First-principles data

Experimentally, PbCO3 (Pnma) has a volume of 13.50 Å³/atom (diffraction). According to rev-vdW-DF2, rhombohedral PbCO3 (space group R32) has a volume of 15.1 Å³/atom.